Simulation summary

Task: estimate the PET-OMat-S (machine-learned potential) result for FeSi (#198) (using the OsSi cell parameters).
Answer: shear modulus (VRH average) 58.55 GPa, Young's modulus (Voigt–Reuss–Hill average) 96.46 GPa, C11 73.75 GPa, C12 -1.21 GPa, C44 78.96 GPa and polycrystalline Poisson's ratio ν (Hill average) -0.176
Experimentally, unstrained FeSi (P213) has a shear modulus of 116.5 GPa (ultrasonic interferometry with synchrotron X-rays), a Young's modulus of 312 GPa (polycrystal, 273 K, flexural resonance), a C11 of 316.7 GPa (single crystal, 300 K), a C12 of 113 GPa (single crystal, 300 K) and a C44 of 125.2 GPa (single crystal, 300 K).

Q: What does PET-OMat-S (machine-learned potential) give for Y2CoZn4Pb4 (#25)?
A: The shear modulus (VRH average) is 23.73 GPa and the Young's modulus (Voigt–Reuss–Hill average) is 62.60 GPa.

Q: What does r2SCAN meta-GGA give for w-BN (#186)?
A: The shear modulus (VRH average) is 403.9 GPa, the Young's modulus (Voigt–Reuss–Hill average) is 901.3 GPa, the C11 is 974.8 GPa, the C12 is 134.2 GPa and the C13 is 59.40 GPa.
In experiments on BN (cubic, F-43m), the shear modulus is 409 GPa. In experiments on BN (hexagonal, P63/mmc), the Young's modulus is 35 GPa (ceramic, hot-pressed, perpendicular direction).

Task: estimate the MACE-MPA-0 (machine-learned potential) result for IrHf2VO8 (#35).
Answer: shear modulus (VRH average) 80.08 GPa, Young's modulus (Voigt–Reuss–Hill average) 213.6 GPa, polycrystalline Poisson's ratio ν (Hill average) 0.334, longitudinal wave velocity of the polycrystalline aggregate 6.124 km s⁻¹, transverse acoustic velocity v_T in polycrystalline form 3.060 km s⁻¹ and θ_D from elastic constants 449.1 K

Task: estimate the PET-OMat-S (machine-learned potential) result for Co3Cu (#187).
Answer: shear modulus (VRH average) 76.17 GPa, Young's modulus (Voigt–Reuss–Hill average) 199.1 GPa, C11 294.4 GPa, C12 138.8 GPa, C13 91.90 GPa and C33 312.9 GPa

Q: What does r2SCAN meta-GGA give for LaNbO4 (#13)?
A: The shear modulus (VRH average) is 57.00 GPa, the Young's modulus (Voigt–Reuss–Hill average) is 151.0 GPa, the polycrystalline Poisson's ratio ν (Hill average) is 0.325, the longitudinal wave velocity of the polycrystalline aggregate is 6.083 km s⁻¹ and the transverse acoustic velocity v_T in polycrystalline form is 3.099 km s⁻¹.

Task: estimate the PET-OMat-S (machine-learned potential) result for IrRh2Al (#123).
Answer: shear modulus (VRH average) 119.9 GPa, Young's modulus (Voigt–Reuss–Hill average) 305.9 GPa, C11 412.5 GPa, C12 122.4 GPa, C13 175.1 GPa and C33 292.2 GPa

Task: estimate the PET-MAD-S 1.6 (machine-learned potential) result for rock-salt LaO (Fm-3m).
Answer: shear modulus (VRH average) 62.79 GPa, Young's modulus (Voigt–Reuss–Hill average) 159.0 GPa, C11 233.8 GPa, C12 53.19 GPa, C44 49.06 GPa and polycrystalline Poisson's ratio ν (Hill average) 0.266

Task: estimate the PET-OMat-S (machine-learned potential) result for L12 Ni3Pt (#221).
Answer: shear modulus (VRH average) 89.00 GPa, Young's modulus (Voigt–Reuss–Hill average) 233.5 GPa, C11 284.3 GPa, C12 168.1 GPa and C44 118.5 GPa

Q: What does MACE-MPA-0 (machine-learned potential) give for Nb12Pt2AgAl (#10)?
A: The shear modulus (VRH average) is 77.26 GPa, the Young's modulus (Voigt–Reuss–Hill average) is 201.4 GPa, the polycrystalline Poisson's ratio ν (Hill average) is 0.304, the longitudinal wave velocity of the polycrystalline aggregate is 5.334 km s⁻¹, the transverse acoustic velocity v_T in polycrystalline form is 2.832 km s⁻¹ and the θ_D from elastic constants is 361.8 K.

Task: estimate the r2SCAN meta-GGA result for BaLaZr2O6 (#225).
Answer: shear modulus (VRH average) 56.72 GPa, Young's modulus (Voigt–Reuss–Hill average) 153.0 GPa, C11 322.1 GPa, C12 92.13 GPa, C44 33.84 GPa and polycrystalline Poisson's ratio ν (Hill average) 0.349

Task: estimate the SevenNet-0 (machine-learned potential) result for Co3RuSiGe (Pm).
Answer: shear modulus (VRH average) 47.04 GPa and Young's modulus (Voigt–Reuss–Hill average) 130.2 GPa

Q: What does SevenNet-l3i5 (machine-learned potential) give for Sr3NiFe2O6 (#123)?
A: The shear modulus (VRH average) is 47.85 GPa, the Young's modulus (Voigt–Reuss–Hill average) is 122.2 GPa, the C11 is 168.8 GPa, the C12 is 94.26 GPa, the C13 is 41.76 GPa and the C33 is 142.7 GPa.

Q: What does DFT-LDA give for Sn3As4 (P-43m)?
A: The shear modulus (VRH average) is 24.67 GPa, the Young's modulus (Voigt–Reuss–Hill average) is 62.65 GPa, the C11 is 67.77 GPa, the C12 is 34.16 GPa and the C44 is 31.91 GPa.

Q: What does MACE-MPA-0 (machine-learned potential) give for ordered Ta0.5Nb0.5MoCo4 (#156)?
A: The shear modulus (VRH average) is 86.02 GPa, the Young's modulus (Voigt–Reuss–Hill average) is 228.3 GPa, the C11 is 347.1 GPa, the C12 is 159.9 GPa, the C13 is 158.4 GPa and the C33 is 333.0 GPa.

Task: estimate the PET-OMat-S (machine-learned potential) result for GaNb2AsS4 (P-3m1).
Answer: shear modulus (VRH average) 15.31 GPa, Young's modulus (Voigt–Reuss–Hill average) 42.87 GPa, C11 129.9 GPa, C12 54.47 GPa, C13 28.16 GPa and C33 161.5 GPa

Q: What does SevenNet-l3i5 (machine-learned potential) give for CaAu2ZrS4 (Pc)?
A: The shear modulus (VRH average) is 10.40 GPa and the Young's modulus (Voigt–Reuss–Hill average) is 28.79 GPa.

Task: estimate the DFT (PBEsol) result for cubic PbTiO3 (#221).
Answer: shear modulus (VRH average) 98.75 GPa, Young's modulus (Voigt–Reuss–Hill average) 252.8 GPa, C11 321.3 GPa, C12 126.3 GPa and C44 99.58 GPa
As measured, it has a C11 of 234 GPa (cubic paraelectric, 783 K) and a C44 of 62 GPa (cubic paraelectric, 783 K). As measured, PbTiO3 (P4mm) has a Young's modulus of 81 GPa (298 K).

Q: What does PET-MAD-S 1.6 (machine-learned potential) give for Hf2SiN4 (#122)?
A: The shear modulus (VRH average) is 99.22 GPa, the Young's modulus (Voigt–Reuss–Hill average) is 254.5 GPa, the C11 is 314.6 GPa, the C12 is 159.3 GPa, the C13 is 115.4 GPa and the C33 is 344.6 GPa.

Q: What does MACE-MPA-0+D3(BJ) (machine-learned potential) give for TiSiN2O (#9) (remark: doubtful: it relaxed to a cell whose proportions differ from the given one's by over 8%)?
A: The shear modulus (VRH average) is 51.21 GPa, the Young's modulus (Voigt–Reuss–Hill average) is 132.3 GPa, the polycrystalline Poisson's ratio ν (Hill average) is 0.292, the longitudinal wave velocity of the polycrystalline aggregate is 7.650 km s⁻¹, the transverse acoustic velocity v_T in polycrystalline form is 4.147 km s⁻¹ and the θ_D from elastic constants is 580.3 K.

Task: estimate the MACE-MPA-0 (machine-learned potential) result for Na3CuI4 (#215).
Answer: shear modulus (VRH average) 3.12 GPa, Young's modulus (Voigt–Reuss–Hill average) 8.77 GPa, C11 18.74 GPa, C12 13.97 GPa and C44 3.73 GPa

Task: estimate the MACE-MPA-0 (machine-learned potential) result for MnPtFe6 (#123).
Answer: shear modulus (VRH average) 51.70 GPa, Young's modulus (Voigt–Reuss–Hill average) 137.1 GPa, C11 160.9 GPa, C12 95.17 GPa, C13 131.5 GPa and C33 169.0 GPa

Q: What does MACE-MPA-0 (machine-learned potential) give for Zr3Ta2Si3 (#193)?
A: The shear modulus (VRH average) is 86.35 GPa, the Young's modulus (Voigt–Reuss–Hill average) is 221.0 GPa, the C11 is 313.5 GPa, the C12 is 127.9 GPa, the C13 is 72.06 GPa and the C33 is 334.3 GPa.

Task: estimate the PET-OMAD-S (machine-learned potential) result for HfWO4 (Pmmm).
Answer: shear modulus (VRH average) 69.61 GPa, Young's modulus (Voigt–Reuss–Hill average) 190.7 GPa, polycrystalline Poisson's ratio ν (Hill average) 0.370, longitudinal wave velocity of the polycrystalline aggregate 5.803 km s⁻¹, transverse acoustic velocity v_T in polycrystalline form 2.637 km s⁻¹ and θ_D from elastic constants 388.9 K

Task: estimate the MACE-MPA-0 (machine-learned potential) result for Co7GeSi (#156).
Answer: shear modulus (VRH average) 59.44 GPa, Young's modulus (Voigt–Reuss–Hill average) 163.8 GPa, C11 363.3 GPa, C12 182.6 GPa, C13 129.8 GPa and C33 393.0 GPa

Task: estimate the vdW-DF-C09 result for CuPt-ordered Ga0.5Al0.5As (#160).
Answer: shear modulus (VRH average) 39.96 GPa, Young's modulus (Voigt–Reuss–Hill average) 100.6 GPa, polycrystalline Poisson's ratio ν (Hill average) 0.259, calculated Vickers hardness (empirical relation) 6.035 GPa and longitudinal wave velocity of the polycrystalline aggregate 5.286 km s⁻¹

Q: What does DFT (PBEsol) give for InGaAlP3 (#156) (using the InGaAlAs3 cell parameters)?
A: The shear modulus (VRH average) is 38.44 GPa, the Young's modulus (Voigt–Reuss–Hill average) is 89.80 GPa, the C11 is 99.75 GPa, the C12 is 19.66 GPa and the C13 is 13.88 GPa.

Task: estimate the MACE-MPA-0+D3(BJ) (machine-learned potential) result for ordered Cd0.5Zn0.5Ga2O4 (#216).
Answer: shear modulus (VRH average) 60.28 GPa, Young's modulus (Voigt–Reuss–Hill average) 161.2 GPa, C11 210.5 GPa, C12 142.7 GPa, C44 88.54 GPa and polycrystalline Poisson's ratio ν (Hill average) 0.337

Task: estimate the Stillinger-Weber (force field) result for tiemannite (HgSe).
Answer: shear modulus (VRH average) 18.81 GPa, Young's modulus (Voigt–Reuss–Hill average) 50.32 GPa, C11 70.47 GPa, C12 42.16 GPa, C44 22.76 GPa and polycrystalline Poisson's ratio ν (Hill average) 0.338
In the lab, it shows a shear modulus of 14.8 GPa (isotropic average of measured elastic constants), a C11 of 59.5 GPa (single crystal, 298 K), a C12 of 46.4 GPa (ultrasonic), a C44 of 22.7 GPa (zinc blende, 292 K, ultrasound) and a Poisson's ratio of 0.361 (isotropic average of measured elastic constants).

Q: What does MACE-MPA-0+D3(BJ) (machine-learned potential) give for SnSiO4 (I-4)?
A: The shear modulus (VRH average) is 15.39 GPa, the Young's modulus (Voigt–Reuss–Hill average) is 38.23 GPa, the C11 is 57.20 GPa, the C12 is -5.79 GPa, the C13 is 20.43 GPa and the C33 is 38.97 GPa.

Task: estimate the PET-MAD-S 1.6 (machine-learned potential) result for Bi (Im-3m).
Answer: shear modulus (VRH average) 10.90 GPa, Young's modulus (Voigt–Reuss–Hill average) 30.73 GPa, C11 61.88 GPa, C12 53.52 GPa, C44 20.27 GPa and polycrystalline Poisson's ratio ν (Hill average) 0.409
Experimentally, Bi (R-3m) has a shear modulus of 12 GPa (cast), a Young's modulus of 31.87 GPa (cast, specific gravity 9.78) and a Poisson's ratio of 0.33 (293 K, isotropic solid).

Task: estimate the SevenNet-0 (machine-learned potential) result for CoHgPb4 (I422).
Answer: shear modulus (VRH average) 5.94 GPa, Young's modulus (Voigt–Reuss–Hill average) 17.13 GPa, C11 50.61 GPa, C12 43.96 GPa, C13 45.93 GPa and C33 83.86 GPa